Q: What does a search for hops corrected in HSE06 (with a learned potential, which alone relaxed some or all structures) give for polar orthorhombic ZrO₂ (remark: here with no correction for the supercell's size)?
A: The V_O hopping barrier E_mig for the easiest percolating pathway at the HSE06 level is 0.64 eV.

Task: estimate the r²SCAN result for BiTcO₅ [P1̄, No. 2].
Answer: bulk modulus B 20 GPa

Task: estimate the the study of adsorption in HSE06 (starting from r2SCAN+rVV10's structures) result for the (11-1) surface of TaVO4 [P2/c] (slab: large).
Answer: energy of hydrogen adsorption with the Heyd–Scuseria–Ernzerhof (HSE06) functional -0.20 eV

Task: estimate the r²SCAN result for the (0001) surface plane of KIn₂VN₄ [P3₁21, No. 152].
Answer: γ_surf 1.02 J/m^2

Q: What does HSE give for cubic perovskite SrSnO₃?
A: The calculated band gap E_g is 3.14 eV.
Measurements on SrSnO3 (Pnma) find a band gap of 4.1 eV.

Q: What does HSE give for Zn₂P₂O₇ [C2/c, No. 15]?
A: The ΔE_f is -2.11 eV per atom.
In the lab, it shows a formation enthalpy of -600 kcal/mol (single crystal, 298.15 K).

Q: What does r2SCAN+rVV10 give for NaTl₅Ag₄S₁₀ [I4̄, No. 82]?
A: The bulk modulus B is 52 GPa.

Task: estimate the HSE result for Ba₃Ge₂Po₆ [R3̄c, No. 167].
Answer: magnetic moment per atom 0.00 μB/atom

Task: estimate the r²SCAN result for interstitial Cu in MoTeO6 [Pc] (remark: may include the filling of a band).
Answer: E_b of one added Cu atom -0.41 eV

Q: What does r²SCAN give for the (103) surface plane of TaRh₃Al₂ [P4/mmm, No. 123]?
A: The vacuum work function is 4.92 eV.

Task: estimate the r2SCAN+U result for the (111̄) surface plane of La₂TiVO₆ [P2₁/c, No. 14].
Answer: γ_surf 1.55 J/m^2

Task: estimate the GGA-PBEsol result for the (101) surface plane of Ti₅Ga₂ [P2₁/m, No. 11].
Answer: γ_surf 2.22 J/m^2

Task: estimate the RPBE result for the (111) surface plane of LiTb₄Ni [F4̄3m, No. 216].
Answer: E_ads(H) from RPBE -1.02 eV

Q: What does HSE give for RbScO2 [P63/mmc]?
A: The calculated E_g^dir is 5.55 eV, the calculated electronic band gap E_g with SOC included is 5.08 eV, the ρ is 4.61 g/cm3 and the energy above the lowest-energy combination of other phases is 15 meV/atom.

Q: What does r2SCAN+rVV10 give for the (103) surface plane of YCuAs₂ [P4/nmm, No. 129]?
A: The γ_surf is 1.21 J/m^2.

Task: estimate the r2SCANh result for Ba20AgW6ReO42 [R-3].
Answer: ΔE_f -2.81 eV per atom